Calculated properties

- α-sodium aluminium hydride: r2SCAN+rVV10 volume 11.0 Å^3/atom; vs expt.: volume = 11.92 Å³/atom (diffraction)
- Gd-Co-Al compound GdCoAl4 (Pmma), (012)-oriented surface: r²SCAN surface formation energy 1.50 J m⁻²
- scandium tantalum carbide (ScTaC2) (I41/amd): r²SCAN E_form -0.81 eV atom⁻¹
- lanthanum rhodium platinum boride (LaRh3PtB) (P6/mmm): r²SCAN B0 188 GPa
- B8 barium monoxide: AFQMC on cohesion (with the RPA's size correction) atomisation energy per atom calculated with AFQMC 5.078 eV atom⁻¹, fraction of the cohesive energy due to electron correlation 41 %; vs expt.: BaO (Fm-3m): cohesive energy = 241 kcal/mol (298 K)
- CrF5 (Pbcm), bands: r2scan, kelvin: 600: r2SCAN+DMFT on the frontier bands at 600 K instantaneous local magnetic moment along one axis from DMFT on the frontier bands 1 μB
- tantalum molybdenum boride (TaMoB2) (Amm2), (001)-oriented surface: r²SCAN surface formation energy 3.07 J m⁻²
- orthorhombic perovskite calcium iridate: r2SCAN+DMFT at 600 K percentage of magnetic-ion-derived states at the poorer edge of the DMFT gap Eg, reported as 0 if Eg is zero or set by a wide band 0.00 %
- SrCaP2 (P-62m): HSE06 calculated Eg^dir 1.82 eV
- RbNa2P (Fm-3m): r2SCAN+rVV10 G-modulus 14 GPa, modulus of elasticity 35 GPa
- Sr(OH)F (Pmn21): diffusion Monte Carlo on cohesion (with LDA's fixed nodes, against r2SCAN) DMC correction to E_coh -0.05 eV atom⁻¹
- sodium magnesium arsenide (NaMg4As3) (R-3m): r²SCAN volume 23.1 Å^3/atom
- Sr3Sc4O9 (R3): r2SCAN, harmonic lowest zone-center optical phonon frequency from r2SCAN (imaginary modes shown as negative) 39 cm^-1, highest optical phonon frequency at the Gamma point calculated with r2SCAN without LO/TO splitting 732 cm^-1, r2SCAN frequency of the softest cell-doubling mode (imaginary shown as negative) -17 cm^-1, phonon ω_min (r2SCAN, negative if imaginary, else 0) -17 cm^-1, max. phonon freq. (r2SCAN) 732 cm^-1
- CsYTe3O8 (R-3): r2SCAN+rVV10 G-modulus 30 GPa, modulus of elasticity 74 GPa
- Cl (Cmce): rev-vdW-DF2 volume 25.8 Å^3/atom; vs expt.: volume = 28.86 Å³/atom (113 K, diffraction)
- sphalerite (zinc(II) sulfide): AFQMC on cohesion (with the RPA's size correction) atomisation energy per atom calculated with AFQMC 3.21 eV atom⁻¹, fraction of the cohesive energy due to electron correlation 37 %; vs expt.: cohesive energy = 3.17 eV per atom (β, 298 K)
- Ag2CdSiO4 (I-4), (001)-oriented surface: r²SCAN surface formation energy 0.62 J m⁻²
- Cr-Ga compound CrGa4 (Pnnm), (201)-oriented surface: r²SCAN surface formation energy 0.81 J m⁻²
- GaAlN2 (Pmc21): r²SCAN density ρ 4.76 g/cc, energy relative to competing phases 3 meV atom⁻¹, cohesive energy per atom 5.14 eV atom⁻¹
- CaSO4·2H2O (C2/c): r2SCAN+rVV10 B0 51 GPa; vs expt.: bulk modulus = 42 GPa (gypsum, single crystal, 298 K, adiabatic)
- Mn2Fe7 (P-3m1), (10-12) surface: r²SCAN surface formation energy 2.25 J m⁻²
- nickel aluminum arsenide (Ni7AlAs2) (I4/mmm), (116)-oriented surface, NM calculation: r²SCAN surface formation energy 1.58 J m⁻²
- ullmannite-type PdSbS (P213): r²SCAN G-modulus 37 GPa, modulus of elasticity 98 GPa
- Mg-Rh-Pb compound Mg3Rh4Pb (R-3m), (11-20)-oriented surface: r²SCAN surface formation energy 1.56 J m⁻²
- ilmenite nickel titanium oxide: r2SCAN+DMFT at 600 K percentage of magnetic-ion-derived states at the poorer edge of the DMFT gap Eg, reported as 0 if Eg is zero or set by a wide band 6 %
- lead vanadium oxide (Pb2V3O9) (Cc): the RPA on the spins' coupling (on r2SCAN+U's orbitals) (remark: too small to rank the orders) RPA energy difference ΔE = E(AFM) − E(FM) -1 meV per magnetic atom
- Bi6TeO12 (R-3): r²SCAN B0 70 GPa
- Cu2CoSiO5 (C2/m): r2SCAN+U density ρ 4.59 g/cc, energy relative to competing phases 36 meV atom⁻¹
- Sr2Cu2CoO2Se2 (I4/mmm): r²SCAN volume 16.6 Å^3/atom; vs expt.: volume = 16.72 Å³/atom (298 K, diffraction)
- Cu2ZnSnTeSe3 (Cm): HSEsol calculated Eg^dir 0.57 eV, calculated SOC-corrected band gap 0.48 eV, density ρ 5.88 g/cc, energy relative to competing phases 18 meV atom⁻¹
- thallium chromium sulfide (TlCr3S5) (C2/m): r2SCAN+DMFT at 600 K with a fixed double counting percentage of magnetic-ion-derived states at the poorer edge of the DMFT gap Eg, reported as 0 if Eg is zero or set by a wide band 51 %, mean long-time local moment on chromium in dynamical mean-field theory 2.98 μB
- Co-Ga-Al compound CoGa4Al (I4/mcm): r²SCAN B0 101 GPa